Mn<sub>2</sub>FeNi<sub>3</sub> intermetallic [#47] by MEAM (force field) -> volume 11.6 Å³/atom
Al<sub>4</sub>SbAs<sub>3</sub> [#215], +0.75% biaxial strain in the (001) plane by PET-MAD-S 1.6 (machine-learned potential) -> volume 24.7 Å³/atom
TaWRe intermetallic [#38] by DFT (PBEsol) -> volume 15.9 Å³/atom
SrCa<sub>3</sub>Hg<sub>2</sub>Sn<sub>2</sub> intermetallic [#115] by DFT (PBE) -> volume 29.6 Å³/atom
barium lead hafnium oxide BaPbHf<sub>2</sub>O<sub>6</sub> [#123] by DFT (PBEsol) -> volume 14.3 Å³/atom
CdZn3SO3 [Pm], +1.5% biaxial strain in the (001) plane by DFT (r2SCAN) -> volume 15.1 Å³/atom
Nb<sub>3</sub>Mo<sub>3</sub>CuAl intermetallic [#25] by DFT (LDA) -> volume 15.3 Å³/atom
rhombohedral Bi [R-3m] by MACE-MPA-0 (machine-learned potential) -> volume 37.0 Å³/atom; vs expt.: volume = 34.99 Å³/atom (4 K, diffraction)
indium gallium phosphide In<sub>3</sub>GaP<sub>4</sub> [#8], -1% uniaxial strain along [001] by DFT (PBEsol) -> volume 23.9 Å³/atom
NbTaO4 [Cmmm] by PBE+U -> volume 12.0 Å³/atom
bismuth indium oxide BiIn<sub>3</sub>O<sub>6</sub> [#146], +2% biaxial strain in the (0001) plane by MACE-MPA-0 (machine-learned potential) -> volume 14.3 Å³/atom
Ge<sub>2</sub>Ta<sub>2</sub>O<sub>7</sub> [#227] by MACE-MPA-0 (machine-learned potential) -> volume 13.2 Å³/atom
HfTiV2O8 [Pm], -1% biaxial strain in the (001) plane by PET-OMat-S (machine-learned potential) -> volume 17.6 Å³/atom
niobium vanadium carbide NbVC<sub>2</sub> [#166] by PET-OMat-S (machine-learned potential) -> volume 10.3 Å³/atom
BaSrHfSnO<sub>6</sub> [#216] by PET-OMat-S (machine-learned potential) -> volume 14.4 Å³/atom
CoPd<sub>3</sub>GeSi<sub>3</sub> [#6], +2% biaxial strain in the (001) plane by PET-MAD-S 1.6 (machine-learned potential) -> volume 14.5 Å³/atom